{"compound": "PSF₃", "space_group": "Pmn2₁, #31", "system": "at 6 GPa", "method": "HSE06+D3", "distance from sulfur to the furthest atom in its first coordination sphere [Å]": 1.848, "relative volume variation [%]": -27.60}
{"compound": "titanium vanadium oxide (TiVO₄)", "space_group": "Pmc2₁, #26", "system": "-0.75% biaxial strain in the (001) plane", "method": "DFT-PBEsol", "distance from vanadium to the furthest atom in its first coordination sphere [Å]": 1.924, "lattice strain perpendicular to the (001) planes [%]": -0.148}
{"compound": "PtSn₂NbTe₇Se", "space_group": "Pm, #6", "method": "DFT-HSE06", "theoretical band gap [eV]": 0.00}
{"compound": "Hf2Br5Cl", "space_group": "Amm2", "method": "DFT-PBEsol", "average DOS within approximately ±0.2 eV of the Fermi level [states/eV per atom]": 0.341}
{"compound": "L10 CoPt", "space_group": "P4/mmm", "system": "-1.5% biaxial strain in the (001) plane", "method": "WC", "average DOS within approximately ±0.2 eV of the Fermi level [states/eV per atom]": 1.013, "Fermi velocity averaged over the Fermi surface [10⁵ m/s]": 4.084, "near-E_F spin polarization [%]": -59.86, "maximum local spin moment [Bohr magnetons]": 1.791, "observed": "CoPt (P4/mmm): ordered moment 1.7 μB (for Co, on a powder)"}
{"compound": "Al₅PAs₄", "space_group": "R3̄m, #166", "system": "+3.6% uniaxial strain along [0001], other dimensions held", "method": "DFT-r2SCAN", "average DOS within approximately ±0.2 eV of the Fermi level [states/eV per atom]": 0.319, "strain energy [meV per atom]": 10.84, "uniaxial normal stress (compression negative) [GPa]": 5.466}
{"compound": "calcium indium oxide (Ca₆In₂O)", "space_group": "Fm3̄m, #225", "method": "HSE03", "frequency of the lowest Γ-point optical mode (negative values denote imaginary frequencies) [cm-1]": 24.36}
{"compound": "Pd-In compound PdIn₅", "space_group": "P4/mmm, #123", "system": "+1.5% uniaxial strain along [110]", "method": "r2SCAN+rVV10", "mean atomic volume [Å³/atom]": 24.7}
{"compound": "Sn₃TiS₇Se", "space_group": "R3m, #160", "system": "-1% uniaxial strain along [0001]", "method": "DFT-PBEsol", "remark": "doubtful: the gap is so narrow that the bands may be inverted", "hole effective mass (harmonic mean over directions) [m₀]": 0.793}
{"compound": "strontium palladium phosphide (SrPdP₆)", "space_group": "C2/m, #12", "method": "RPA@r2SCAN", "enthalpy of formation [eV per atom]": -0.44}
{"compound": "tantalum gallium carbide (Ta₅Ga₂C₃)", "space_group": "R3̄m, #166", "method": "DFT-r2SCAN", "unit-cell edge length a [Å]": 3.100, "cell parameter along the c axis [Å]": 48.91, "mass per unit volume [g/cm^3]": 13.22, "nearest-neighbor distance averaged over all atoms [Å]": 2.313}
{"compound": "PtSbSe", "space_group": "P3m1, #156", "method": "WC", "remark": "doubtful: it includes the strain energy of another functional's geometry", "enthalpy of formation [eV per atom]": -0.37}
{"compound": "Ni-Ga compound Ni₃Ga", "space_group": "Fm3̄m, #225", "method": "DFT-PBEsol", "mean atomic volume [Å³/atom]": 11.0}
{"compound": "ZrIrCuAl", "space_group": "P-43m", "method": "SCAN", "remark": "doubtful: it includes the strain energy of another functional's geometry", "enthalpy of formation [eV per atom]": -0.74}
{"compound": "MnWP2", "space_group": "P63/mmc", "method": "DFT-PBEsol", "compression modulus [GPa]": 210}
{"compound": "Sc-Zr-Pd compound Sc₂ZrPd", "space_group": "P4/mmm, #123", "system": "-1% biaxial strain in the (001) plane", "method": "DFT-r2SCAN", "remark": "doubtful: the average over energy may be far from the value at the Fermi level itself, and can even change the other way", "average DOS within approximately ±0.2 eV of the Fermi level [states/eV per atom]": 1.071}